LaFe2Ge2 (No. 139) was studied in PBEsol, where its mean surface energy of the equilibrium shape equals 1.60 J/m², its share of the equilibrium shape on its main form of face equals 48 %, its flatness of the equilibrium shape equals 1.38, its elongation of the equilibrium shape equals 1, its sphericity of the equilibrium shape equals 0.93 and its formation energy of a 5 nm particle equals -0.281 eV per atom.
Within r2SCAN, a (10-12)-oriented surface of MgZn2-type BaMg2 is found to have a work function of 2.5 eV.
Within a hydrogen-like model (on r²SCAN's band mass), a Mo substitutional on Cu in Cu2HgGeTeS3 (No. 8) (remark: a hydrogen-like estimate) is found to have a defect's donor level, below the conduction-band bottom of 0.01 eV.
A (1 0 0)-oriented surface of Y6C2N (No. 12) was studied in r²SCAN+D4, where its surface energy equals 1.1 J/m².
The (112) surface of Mo2NiB2 (Immm) (no spin) was studied in PBEsol, where its work function equals 5.0 eV.
Ni16P32S (No. 146) (non-spin-polarized) was studied in r2SCAN, where its volume equals 14 Å³ per atom.
Within r2SCAN, a neutral O-site vacancy in CdZn4O5 (No. 119) is found to have a change of the net moment by a vacancy of 0.00 μB.
AlSiCN (No. 26) was studied in HSE06, where its calculated band gap equals 3.8 eV.
Within r2SCAN, Pd2Sn (Pnma) (no spin) is found to have a volume of 17 Å³ per atom.
Fe3Pt4Cu (P4/mmm) was studied in r2SCAN, where its net moment equals 1.4 μB per atom.
MnCu8 (No. 139) was studied in r2SCAN, where its density equals 8.78 g/cm³, its energy above competing phases equals 20 meV/atom, its cohesive energy equals 3.82 eV/atom and its states at Fermi level equals 0.36 per eV per atom.
Cu4Be (I4/mmm) was studied in r2SCAN, where its shear modulus equals 54 GPa and its Young's modulus equals 146 GPa.
Within r²SCAN+rVV10, a (1 1 2)-oriented surface of Ag2BeSnSe4 (No. 121) (remark: may be polar) is found to have a surface energy of 0.5 J/m².
Within r2SCAN, Ba2Ta2O7 (Imma) is found to have a bulk modulus of 156 GPa.
Mn16Rh15GaSi16 (No. 8) was studied in PBEsol, where its shear modulus equals 74 GPa and its Young's modulus equals 193 GPa.
Within r2SCAN, La5PTe4 (No. 139) is found to have a volume of 33 Å³ per atom.
Within r2SCAN, Ce5CO4 (No. 87) is found to have a density of 7.93 g/cm³, an energy above competing phases of 1 meV/atom, a cohesive energy of 6.47 eV/atom and a states at Fermi level of 0.83 per eV per atom.
Within r²SCAN+U, cubic CrN is found to have a net moment of 0.0 μB per atom.
A (0 0 1)-oriented surface of Sr2LaTa3O11 (No. 71) was studied in r2SCAN, where its surface energy equals 0.6 J/m².
Within r2SCAN, a (1 1 1)-oriented surface of L12 YPt3 is found to have an adsorption energy of C by r2SCAN of 0.981 eV, an adsorption energy of CH3 by r2SCAN of 0.33 eV and an adsorption energy of C less that of CH3 by r2SCAN of 0.65 eV.
Within r2SCAN, YGe3 (Pm-3m) is found to have a mean energy of a set of vacancies of -0.12 eV.
In experiments on ZnGa2GeN4 (alloy, P63mc), the band gap is 3.02 eV. ZnGa2GeN4 (No. 121) was studied in r²SCANh, where its calculated least direct gap equals 2.88 eV, its calculated band gap with spin-orbit coupling equals 2.88 eV, its density equals 6.15 g/cm³ and its energy above competing phases equals 8 meV/atom.
AuSnSb (No. 198) (non-spin-polarized) was studied in r²SCAN+rVV10, where its calculated band gap equals 0.0 eV.
Ca7Ge3O2 (No. 65) was studied in r2SCAN, where its energy of formation equals -1.5 eV per atom.